When Ge3As2Sb (space group #12) ((001) in-plane biaxial strain of -1.5%) is calculated with HSE06+D3, the a-axis lattice constant is 16.06 Å, the b-axis lattice constant is 3.829 Å, the cell length c is 9.794 Å, the density ρ is 5.508 g/cm3, the mean distance to the closest neighbouring atom is 2.475 Å and the smallest first-neighbour distance of germanium is 2.436 Å.

When AtBr2Cl (space group Cmc21) is calculated with r²SCAN+D3(BJ), the a-axis lattice constant is 6.798 Å, the b-axis lattice constant is 10.07 Å, the cell length c is 7.998 Å, the density ρ is 4.916 g/cm3 and the mean distance to the closest neighbouring atom is 2.627 Å.

When CuInSn (space group #99) (P = 4 GPa) is calculated with DFT (PBEsol), the a-axis lattice constant is 3.126 Å, the cell length c is 11.79 Å, the density ρ is 8.563 g/cm3, the mean distance to the closest neighbouring atom is 2.842 Å, the smallest first-neighbour distance of copper is 2.762 Å and the longest center-to-vertex distance in the Cu coordination polyhedron is 3.564 Å.

When AlSiO3 (space group P-31m) (-2% uniaxial strain along [1-100]) is calculated with HSE06 hybrid DFT, the a-axis lattice constant is 4.643 Å, the cell length c is 5.615 Å, the density ρ is 3.225 g/cm3, the mean distance to the closest neighbouring atom is 1.697 Å, the smallest first-neighbour distance of silicon is 1.652 Å and the longest center-to-vertex distance in the Si coordination polyhedron is 1.658 Å.

We ran r2SCAN meta-GGA on AgCu7 (space group #166) and found that its a-axis lattice constant is 2.611 Å, its cell length c is 50.13 Å, its density ρ is 9.302 g/cm3 and its mean distance to the closest neighbouring atom is 2.528 Å.

When In2NSb (space group #160) is calculated with r2SCAN meta-GGA, the a-axis lattice constant is 3.961 Å, the cell length c is 21.33 Å, the density ρ is 6.282 g/cm3 and the mean distance to the closest neighbouring atom is 2.351 Å.

We ran DFT (PBEsol) on Sr4CaO5 (space group #87) and found that its a-axis lattice constant is 8.006 Å, its cell length c is 5.077 Å, its density ρ is 4.803 g/cm3 and its mean distance to the closest neighbouring atom is 2.481 Å.

We ran r2SCAN meta-GGA on RhCo3Ag2 (space group #38) and found that its a-axis lattice constant is 4.393 Å, its b-axis lattice constant is 7.965 Å, its cell length c is 4.702 Å, its density ρ is 10.00 g/cm3 and its mean distance to the closest neighbouring atom is 2.561 Å.

We ran r2SCAN meta-GGA on HfNi4Zn2Ge (space group #123) and found that its a-axis lattice constant is 4.142 Å, its cell length c is 5.951 Å, its density ρ is 10.03 g/cm3 and its mean distance to the closest neighbouring atom is 2.514 Å.

We ran r2SCAN meta-GGA on Ti8Co7Ir (space group I4/mmm) (at 4 GPa) and found that its a-axis lattice constant is 8.435 Å, its cell length c is 5.973 Å, its density ρ is 7.720 g/cm3, its mean distance to the closest neighbouring atom is 2.562 Å, its smallest first-neighbour distance of titanium is 2.549 Å and its longest center-to-vertex distance in the Ti coordination polyhedron is 3.032 Å.

We ran r2SCAN meta-GGA on ZrFe5B2 (space group #71) (ferromagnetically ordered) and found that its a-axis lattice constant is 3.207 Å, its b-axis lattice constant is 6.585 Å, its cell length c is 8.474 Å, its density ρ is 7.276 g/cm3 and its mean distance to the closest neighbouring atom is 2.231 Å.

When Mg3MoN4 (space group #12) is calculated with HSE06 hybrid DFT, the a-axis lattice constant is 9.126 Å, the b-axis lattice constant is 7.102 Å, the cell length c is 5.999 Å, the density ρ is 3.842 g/cm3, the mean distance to the closest neighbouring atom is 1.938 Å and the angle β between the conventional lattice vectors a and c is 90.65 degrees.

We ran r2SCAN meta-GGA on TaCoNi (space group #63) and found that its a-axis lattice constant is 3.872 Å, its b-axis lattice constant is 8.294 Å, its cell length c is 4.759 Å, its density ρ is 12.98 g/cm3 and its mean distance to the closest neighbouring atom is 2.438 Å.

We ran rVV10 on C20H17ClN2O4 (space group #1) (P = 3 GPa) and found that its a-axis lattice constant is 5.121 Å, its b-axis lattice constant is 8.830 Å, its cell length c is 9.023 Å, its density ρ is 1.709 g/cm3, its mean distance to the closest neighbouring atom is 1.169 Å and its smallest first-neighbour distance of oxygen is 1.466 Å. Measurements on C20H17ClN2O4 (P1) find a = 5.711, b = 9.011, c = 9.451 Å (single crystal, 296 K, single-crystal X-ray diffraction, on the paper's own axes).

When ZrRhCuIn (space group #216) is calculated with r2SCAN meta-GGA, the a-axis lattice constant is 6.455 Å, the density ρ is 9.200 g/cm3 and the mean distance to the closest neighbouring atom is 2.795 Å.

We ran HSE06 hybrid DFT on Cs2CoSeSF (space group Cm) and found that its a-axis lattice constant is 6.476 Å, its b-axis lattice constant is 3.742 Å, its cell length c is 11.52 Å, its density ρ is 5.411 g/cm3, its mean distance to the closest neighbouring atom is 2.664 Å and its angle β between the conventional lattice vectors a and c is 89.95 degrees.